* HfO2 [Pmn21], +3.38% shear strain between [100] and [010]: HSE06 hybrid DFT calculated lowest direct bandgap 5.803 eV, E_strain 3.640 meV atom⁻¹, shear stress 3.071 GPa [experiment: unstrained HfO2 (monoclinic, P21/c): smallest direct gap 5.61 eV (powder, 300 K, diffuse reflectance)]
* Ti3ZrC3 [Cmcm]: GGA-PBEsol lowest zone-center optical phonon frequency (negative if imaginary) 162.6 1/cm
* Co3CuAl4 [P2/m]: LAK (remark: doubtful: it includes the strain energy of another functional's geometry) enthalpy of formation -0.23 eV atom⁻¹
* In₂SnS [I4̄2d, tetragonal], biaxially strained by +3% in the (001) plane: r2SCAN meta-GGA V/N 31.8 A^3/atom
* C₁₀H₁₂P₂ [P1̄, triclinic]: PET-OMat-S+D3(BJ) (machine-learned potential) (remark: doubtful: it relaxed to a cell whose proportions differ from the given one's by over 8%) enthalpy of formation -0.03 eV atom⁻¹
* Nb₂Cu [P6₃/mmc, hexagonal]: GGA-PBEsol mean density of states in a window of roughly ±0.2 eV centred on E_F 0.895 states/eV per atom
* H₄Pb₂CuO₄I₂ [P4mm, tetragonal]: LC-ωPBE power reflection coefficient at 589 nm 6.746 %, index of refraction at 589 nm 1.702, Im(ñ) at 589 nm 0.000, index of refraction at 193 nm 1.843, Im(ñ) at 193 nm 0.000
* SnSiS₂Se₂ [C2/m, monoclinic]: HSE06+D3(BJ) calculated band-gap energy 0.51 eV
* PdNi₂ [P3̄m1, trigonal], biaxially strained by -0.75% in the (0001) plane: GGA-PBEsol mean density of states in a window of roughly ±0.2 eV centred on E_F 1.676 states/eV per atom, ⟨v_F⟩ 2.573 10⁵ m/s, spin polarization near the Fermi level -77.11 %, maximum site-projected spin moment 0.732 μ_B, element-resolved orbital moment for the most magnetic element 0.062 μ_B, E_strain 1.855 meV atom⁻¹
* RbAg₃F₆ [Cmmm, orthorhombic]: WC (remark: doubtful: it includes the strain energy of another functional's geometry) enthalpy of formation -1.47 eV atom⁻¹
* Co5Al [P-62m], -1% biaxial strain in the (0001) plane: PET-OMat-S (machine-learned potential) V/N 11.0 A^3/atom
* YUO₄ [I4₁/amd, tetragonal]: r2SCAN meta-GGA net magnetization 0.17 μB per atom
* cubic potassium metatantalate, biaxially strained by +2% in the (110) plane: LMBJ conduction-band effective mass 0.57 m_0 [experiment: unstrained KTaO3 (perovskite, Pm-3m): electron mass 0.8 m_e (density-of-states, Seebeck coefficient)]
* Cr₂TaNbC₄ [R3m, rhombohedral], R3m atomic arrangement with 20% mixed pairs: PBEsol+DMFT calculated band-gap energy 0.00 eV
* La₂Hf₂O₅Se₂ [I4/mmm, tetragonal], biaxially strained by +0.75% in the (001) plane: GGA-PBEsol conduction-band effective mass 0.58 m_0
* MoW₃S₇Te [P3m1, trigonal]: vdW-DF-C09 calculated band-gap energy 0.28 eV
* lead tetragermanate [C2, monoclinic]: GGA-PBEsol V/N 12.8 A^3/atom [experiment: volume 12.59 Å³/atom (diffraction)]
* Mn₃CoGa₄ [P4/mmm, tetragonal], biaxially strained by +2% in the (110) plane, cell otherwise fixed: PBEsol+DMFT maximum long-time d-shell magnetic moment in the paramagnetic phase 2.809 μ_B, largest instantaneous d-electron local moment 3.148 μ_B
* Ir₃RuSe₈ [R3̄, rhombohedral]: DFT-LDA mean density of states in a window of roughly ±0.4 eV centred on E_F 0.643 states/eV per atom
* CdSn₅Te₆ [C2/m, monoclinic], biaxially strained by +1% in the (001) plane: BEEF-vdW V/N 33.7 A^3/atom
* Sc2AsSb [R-3m], +1.5% biaxial strain in the (10-10) plane, other dimensions held: r2SCAN meta-GGA mean density of states in a window of roughly ±0.2 eV centred on E_F 0.152 states/eV per atom, ⟨v_F⟩ 6.378 10⁵ m/s, E_strain 5.616 meV atom⁻¹, direction-averaged in-plane stress σ_ip (positive for tension) 2.667 GPa
* MnPd3Ag4 [Immm]: MACE-MPA-0 (machine-learned potential) lowest zone-center optical phonon frequency (negative if imaginary) 70.68 1/cm
* cubic BaFeO₃ [Pm3̄m, cubic], [001] axis strained uniaxially by +1.2%: HSE06 hybrid DFT mean density of states in a window of roughly ±0.2 eV centred on E_F 0.075 states/eV per atom, spin polarization near the Fermi level 99.98 %, maximum site-projected spin moment 3.754 μ_B
* BaAl₂Ti₂O₈ [P3̄, trigonal]: r2SCAN meta-GGA θ_D from the mean sound velocity 394.0 K
* CaMgCu₂As₂ [P3̄m1, trigonal]: DFT-LDA mean density of states in a window of roughly ±0.2 eV centred on E_F 0.066 states/eV per atom
* Al₄TeSe₂S [P3m1, trigonal]: PBEsol+D3(BJ) conduction-band effective mass 0.47 m_0
* Cu₂AlBS₄ [Aem2, orthorhombic]: HSE06 hybrid DFT V/N 16.4 A^3/atom
* FeCo₂Ni [I4/mmm, tetragonal]: GGA-PBEsol element-resolved orbital moment for the most magnetic element 0.047 μ_B
* LiBi₂NbO₆ [P2₁/c, monoclinic]: HSE06 hybrid DFT enthalpy of formation -1.82 eV atom⁻¹
* Sr₃Fe₃Si₂NbO₁₄ [P321, trigonal], up-up-down magnetic order: DD-RSH-CAM (remark: doubtful: differences from other cells or methods may come from unequal k-meshes, smearings or other settings) maximum site-projected spin moment 4.386 μ_B [experiment: Sr3Fe3Si2NbO14 (P321): ordered moment 3.87 μB (for Fe, 1.8 K, neutron powder diffraction)]
* Nb₂Sn₂S₇Se [P3m1, trigonal]: r2SCAN+D3(BJ) mean density of states in a window of roughly ±0.4 eV centred on E_F 0.448 states/eV per atom
* MnBPb [P2₁/m, monoclinic]: HSE06 hybrid DFT V/N 18.5 A^3/atom